Crystal; Space group; Case; Method; Remark; Atomic volume [Å³/atom]; measured
AlB5N6; P3m1; +1% uniaxial strain along [1-100]; PET-OMat-S+D3(BJ) (machine-learned potential); -; 7; -
WSSe; P-3m1; +1.2% uniaxial strain along [1-100]; PBE+D3(BJ); -; 19; -
MoTi3N2; Imm2; -1.5% uniaxial strain along [010]; DFT (PBEsol); -; 12; -
TlGaBi2; P4/mmm; -1% biaxial strain in the (001) plane; PET-OMAD-S (machine-learned potential); -; 28; -
NbS2Cl2; C2/m; -; DFT-LDA; -; 20; volume = 21.75 Å³/atom (diffraction)
SnAu5; R32; +1.5% biaxial strain in the (0001) plane; r2SCAN meta-GGA; doubtful: the k-mesh, or the interpolation on it, may be too coarse; 19; unstrained SnAu5 (R32): volume = 17.88 Å³/atom (diffraction)
GeSi4C5; R3m; at 2.5 GPa; DFT (PBEsol); -; 11; -
α-gallium trifluoride; -; -; DFT (PBE); -; 13; volume = 11.77 Å³/atom (293 K, diffraction)
paraelectric LN; R-3c; +1.5% biaxial strain in the (0001) plane; WC; -; 11; unstrained LiNbO3 (R-3c): volume = 10.29 Å³/atom (diffraction)
ZnMgGe2O6; R3; +1% biaxial strain in the (0001) plane; rigid-ion Morse (force field); -; 10; -
epsilon-Ag2V4O11; C2/m; -; DFT (PBE); -; 13; volume = 12.13 Å³/atom (diffraction)
AgMo3; Pm-3m; -; EAM (force field); -; 18; -